Calculations on Zr5VC6 (space group C2/m, no. 12) with SevenNet-0 (machine-learned potential) yield a lowest optical phonon at the zone centre (negative if imaginary) of 142.1 cm⁻¹.

With HSE06, we obtain for PdSi2 (space group Pnnm, no. 58) (remark: doubtful: it includes the strain energy of another functional's geometry) a formation energy of -0.3 eV per atom.

With r2SCAN, we obtain for Pt8Ge (space group I4/mmm) a formation energy of -0.1 eV per atom.

With PBEsol, we obtain for Hg3ZnS2Se2 (space group Cmm2, no. 35) (-3% uniaxial strain parallel to [100]) a volume of 25 Å³ per atom.

With PBEsol, we obtain for Tl4IrS4 (space group C2/m, no. 12) an elastic Debye temperature of 122.9 K.

With r2SCAN, we obtain for Ru2NiAgAl6 (space group Amm2, no. 38) a density of states within about 0.2 eV of the Fermi level of 0.132 states/eV per atom.

With HSE06, we obtain for BaAg2SiO3Se (space group Cmm2, no. 35) a theoretical band gap of 1.3 eV.

Calculations on InN (space group F-43m) (+4.5% shear strain between [110] and [001]) with MS-PBEl yield an energy relative to the unstrained cell of 7.313 meV/atom and a shear stress of 3.442 GPa.

Calculations on CaNi2AlGa (space group I-4m2, no. 119) with MACE-MPA-0 (machine-learned potential) yield an elastic constant C44 of 44.27 GPa, a Poisson's ratio (Hill average) of 0.310, a longitudinal speed of sound in a polycrystal of 4.904 km/s, a transverse speed of sound in a polycrystal of 2.574 km/s and an elastic Debye temperature of 334.0 K.

Calculations on CdHgZn3Te5 (space group R3m, no. 160) with MACE-MPA-0 (machine-learned potential) yield a formation energy of -0.4 eV per atom.

With PBEsol, we obtain for Nb2V6SiGe3 (space group C2, no. 5) (fixed Hf2V6SiGe3 cell) a density of states within about 0.4 eV of the Fermi level of 1.020 states/eV per atom.

Calculations on MgZrF6 (space group P4/mmm, no. 123) ((001) biaxial strain, ε = +0.8%) with PBE0 yield a theoretical smallest direct gap of 3.067 eV, an energy relative to the unstrained cell of 1.657 meV/atom and a mean in-plane stress, positive in tension of 1.922 GPa.

Calculations on TiPtNiMg (space group F-43m) with SevenNet-0 (machine-learned potential) yield a formation energy of -0.7 eV per atom.

With PET-MAD-S 1.6 (machine-learned potential), we obtain for In4BAs3Sb2 (space group Cm, no. 8) ((001) biaxial strain, ε = -1%) a volume of 27 Å³ per atom.

Calculations on Y3CoC4 (space group C2/m, no. 12) with PBEsol yield a volume of 14 Å³ per atom.

Calculations on CsRbNaAs (space group P63mc, no. 186) (under 2 GPa) with HSE06 yield a change in volume of -12.39 %.

With MACE-MPA-0 (machine-learned potential), we obtain for Cd3HgS2Te2 (space group Pm) a lowest optical phonon at the zone centre (negative if imaginary) of 27.33 cm⁻¹.

With r2SCAN+SOC, we obtain for TaZrInAl (space group P4mm, no. 99) (remark: doubtful) a density of states within about 0.2 eV of the Fermi level of 0.492 states/eV per atom and a mean Fermi velocity of 4.143 10⁵ m/s.

With PET-OMAD-S (machine-learned potential), we obtain for Cu4LiAl (space group C2/m, no. 12) (remark: without LO-TO splitting) a highest zone-center phonon of 503 cm⁻¹.

With DD-r2SCANH, we obtain for C22H24S2 (space group P-1, no. 2) (under 2 GPa) a theoretical smallest direct gap of 4.425 eV.

Calculations on Pb2Hg2SSe3 (space group P3m1, no. 156) with r2SCAN yield a formation energy of -0.3 eV per atom.

With LDA, we obtain for Mg4CuGa (space group I422) (at 8 GPa) a reflectance at 589 nm of 79.71 %, a refractive index at 589 nm of 1.753, an extinction coefficient at 589 nm of 5.195, a refractive index at 193 nm of 0.388 and an extinction coefficient at 193 nm of 1.738.

With HSE06, we obtain for lithium niobate-type MgTiO3 ((0001) biaxial strain, ε = -1%) a volume of 10 Å³ per atom. As measured, unstrained MgTiO3 (R-3) has a volume of 10.25 Å³/atom (diffraction).

With optB88-vdW, we obtain for Pd8Pb2Bi (space group C2/m, no. 12) (remark: doubtful: it includes the strain energy of another functional's geometry) a formation energy of -0.2 eV per atom.

With rev-vdW-DF2, we obtain for GeH4 (space group Cmcm, no. 63) a volume of 9 Å³ per atom.

With r2SCAN-L, we obtain for Ga4Al3P3Sb4 (space group R3m, no. 160) a theoretical band gap of 0.0 eV.

With r2SCAN, we obtain for CuNbO3 (space group P21/c, no. 14) ((001) biaxial strain, ε = +1%) a longest distance from O to its first shell of neighbours of 2.136 Å and a strain normal to the (001) plane of -1.317 %.

With PBEsol, we obtain for VFe2Ni3 (space group P4/mmm) (+1.6% biaxial strain in the (001) plane) a lattice constant a of 2.512 Å, a lattice constant c of 10.59 Å, a density of 8.415 g/cm³, a mean distance to the nearest neighbour of 2.490 Å, a shortest distance from Ni to its first shell of neighbours of 2.482 Å and a longest distance from Ni to its first shell of neighbours of 2.541 Å.

Calculations on V2Se3SH2 (space group R3m, no. 160) with TASK yield an electron effective mass of 0.93 electron masses.

With r2SCAN, we obtain for Ga2Al4P3Sb3 (space group P-4m2) (P-4m2 order with 22% unlike pairs) an electron effective mass of 0.18 electron masses.

With PBEsol, we obtain for In5N2Sb3 (space group Imm2, no. 44) (under 3 GPa) a density of states within about 0.2 eV of the Fermi level of 0.268 states/eV per atom.

With r2SCAN, we obtain for BaMgCu (space group P4/nmm, no. 129) a lattice constant a of 4.354 Å, a lattice constant c of 9.607 Å, a density of 4.107 g/cm³, a mean distance to the nearest neighbour of 2.949 Å, a shortest distance from Mg to its first shell of neighbours of 2.729 Å and a longest distance from Mg to its first shell of neighbours of 3.078 Å.